LDA run on ordered Sb2S1.5Te1.5 (C2/m, monoclinic), -2% biaxial strain in the (001) plane finished: energy difference ΔE with respect to the unstrained lattice = 5.083 meV per atom, mean in-plane stress (negative in compression) = -1.490 GPa
PBEsol run on SnZnAg2Li4 (R3m, rhombohedral) finished: crystal density = 5.557 g/cc, mean NN distance = 2.697 angstrom, lattice parameter along the a axis = 4.488 angstrom, c = 21.97 angstrom, average of the 8 shortest interatomic distances from the Sn site = 2.792 angstrom
PBE run on VO2(B) (C2/m, monoclinic), +1.8% shear strain between [010] and [001] finished: density of states N(E) averaged over approximately E_F ± 0.4 eV = 0.384 states/eV per atom, spin polarization near E_F = 95.17 %, largest local magnetic moment (spin contribution) = 1.271 Bohr magnetons
PBE run on MgNaBO3 (C2/c, monoclinic) (remark: without LO-TO splitting) finished: ω_max(Γ) = 1219 cm^-1
PBEsol run on MnP-type IrSi, on the lattice of PtSi finished: mean NN distance = 2.412 angstrom, average of the 10 shortest interatomic distances from the Ir site = 2.676 angstrom
PET-MAD-S 1.6 (machine-learned potential) run on Cu2ThSi2 (P4/nmm, tetragonal) (remark: without LO-TO splitting) finished: ω_max(Γ) = 337 cm^-1
LDA run on Ga4TeSe2S (R3m) finished: formation energy per atom = -0.5 eV atom⁻¹
r2SCAN run on Ag3La3Si2Ge (P-6, hexagonal), +0.5% biaxial strain in the (0001) plane finished: lattice strain perpendicular to the (0001) planes = -0.404 %
r2SCAN run on NiPt2CoSi4 (Pm, monoclinic), -3% biaxial strain in the (010) plane (remark: doubtful: the average over energy may be far from the value at the Fermi level itself, and can even change the other way) finished: density of states N(E) averaged over approximately E_F ± 0.2 eV = 0.264 states/eV per atom
PBEsol run on TiZrLa2O7 (Cmc2_1, orthorhombic), +2% uniaxial strain along [100], other dimensions held finished: mean NN distance = 2.048 angstrom, shortest Ti nearest-neighbour distance = 1.784 angstrom, distance from titanium to the furthest atom in its first coordination sphere = 2.180 angstrom
PBEsol run on tetragonal SrTiO3 (I4/mcm), +0.75% biaxial strain in the (001) plane finished: average volume per atom = 12 Å³ per atom [experiment: unstrained SrTiO3 (I4/mcm): volume 11.84 Å³/atom (diffraction)]
TPSS run on Nb (Fm-3m) (remark: doubtful: the cell is unstable against strain in DFT) finished: single-crystal elastic constant C11 = -20.72 GPa, single-crystal elastic constant C12 = 268.4 GPa, single-crystal elastic constant C44 = -49.46 GPa